Simulation summary

We ran WC on the (110) surface of LiInO2 (I41/amd) (9.2 Å film) (remark: doubtful: it includes the strain energy of another functional's geometry) and found that its surface formation energy is 1.5 J/m². When β-gallium(III) nitride(110) (7.9 Å thick layer) is calculated with HSE06@PBE, the theoretical E_g is 2.8 eV. When bulk GaN (zincblende, F-43m) is measured, the band gap is 3.3 eV (0 K, direct). We ran DFT (PBE) on MoWSi4(100) (C2/m) (15.6 Å thick layer) and found that its work function Φ is 4.5 eV. When yttrium tantalate (YTaO4) (Cmmm) is calculated with DFT (PBE), the average volume per atom is 13 Å3/atom. In experiments on YTaO4 (P2/c), the volume is 12.22 Å³/atom (diffraction). We ran DFT (PBE) on GeSiN2O(100) (P21) (4.8 Å thick layer) (remark: doubtful: it includes the strain energy of another functional's geometry) and found that its surface formation energy is 1.6 J/m². When In4AlP5 (R3m) is calculated with DFT (PBE), the lattice constant a is 4.147 Å and the c lattice constant is 50.85 Å. We ran PBE+D3(BJ) on a two-dimensional (2D) nanosheet of BiSbSTe2 (R3m) (3-layer slab) (remark: doubtful) and found that its ionisation energy is 4.8 eV. When Co2Mn(0001) (P-3m1) (17.6 Å thick layer) is calculated with DFT-LDA (remark: doubtful), the average DOS within approximately ±0.2 eV of the Fermi level is 1.565 states/eV per atom. When a two-dimensional (2D) nanosheet of BiSbTe3 is calculated with BLYP, the electron affinity (EA) is 4.0 eV. When Cu substituting for Ca in Li3CaMnN3 (R-3) (1 in 4) is calculated with r2SCAN meta-GGA (remark: doubtful: it includes the strain energy of another functional's geometry), the energy of substitution is 4.1 eV. When a neutral Al vacancy (site 2 of 2) in GaAl3N4 (C222) (under -2.4% of biaxial strain in the (110) plane ({100} on the underlying cubic axes), 32-atom cell) is calculated with HSEsol (remark: doubtful: the run may have ended in a false, metastable or unconverged electronic or spin state), the theoretical largest spacing between adjacent energy levels near the Fermi level is 3.169 eV, the theoretical energy separation between the highest filled and lowest empty states is 0.000 eV, the net spin magnetization integrated over the cell is 0.000 μ_B and the highest spin magnetic moment among all atomic sites is 0.000 μ_B. Measurements on Al0.75Ga0.25N (alloy, wurtzite, P63mc) find a band gap of 5.25 eV (film, 300 K, deep-UV photoluminescence). When MoZrS4 (Pmmn) is calculated with PBE+D3(BJ), the average DOS within approximately ±0.4 eV of the Fermi level is 0.568 states/eV per atom. When BAlAsSb(11-20) (R3m) (3.8 Å thick layer) is calculated with DFT (PBEsol), the ionisation energy is 5.3 eV. When the (110) surface of Mn2FeNi (P4/mmm) (4.0 Å film) is calculated with r2SCAN meta-GGA (remark: doubtful: it includes the strain energy of another functional's geometry), the surface formation energy is 1.8 J/m². When the neutral indium vacancy (VIn) (site 3 of 5) in In5P4As (Cm) (calculated in a cell of 30 atoms) is calculated with DFT (PBE), the mean outward relaxation of the nearest neighbours around the defect is -0.144 Å and the largest displacement magnitude among host-lattice atoms is 0.218 Å. When GaInSSe (R3m) is calculated with PET-MAD-S 1.6+D3(BJ) (machine-learned potential) (remark: without LO-TO splitting), the top zone-centre optical mode is 308 1/cm. We ran DFT (PBE) on HfNbZr2O8 (Fmm2) (remark: doubtful: the average over energy may be far from the value at the Fermi level itself, and can even change the other way) and found that its average DOS within approximately ±0.4 eV of the Fermi level is 0.334 states/eV per atom. When osmium-site iron (FeOs) in orthorhombic osmium diboride (Pmmn) (site fraction 1/8) is calculated with DFT (PBE) (remark: doubtful: it includes the strain energy of another functional's geometry), the energy of substitution is -0.1 eV. We ran SevenNet-0 (machine-learned potential) on a neutral Si-on-Pt antisite in PtPdSi (I-4m2) (under +3% of biaxial strain in the (001) plane, 24-atom cell, from the pure elements) and found that its defect formation energy is 1.2 eV. We ran PET-OMat-S+D3(BJ) (machine-learned potential) on the (010) surface of gamma-Y2Si2O7 (P21/c) (5.4 Å film) and found that its surface formation energy is 1.2 J/m². We ran r2SCAN meta-GGA on neutral antisite ruthenium on the nickel sublattice (RuNi) in NiRu3 (P-6m2) (biaxially strained by +1% in the (0001) plane, cell of 36 atoms) and found that its average DOS within approximately ±0.4 eV of the Fermi level is 1.018 states/eV per atom. When the (10-10) surface of Hf2S (P63/mmc) (11.7 Å film) is calculated with revPBE (remark: doubtful: it includes the strain energy of another functional's geometry), the surface formation energy is 2.0 J/m². When gamma-CuTi-type AgTi(110) (6.1 Å thick layer) is calculated with DFT-LDA, the average DOS within approximately ±0.2 eV of the Fermi level is 1.216 states/eV per atom. When bismuth on a lattice site (BiIn) in bcc indium (site fraction 1/32) is calculated with r2SCAN meta-GGA, the energy of substitution is 0.1 eV.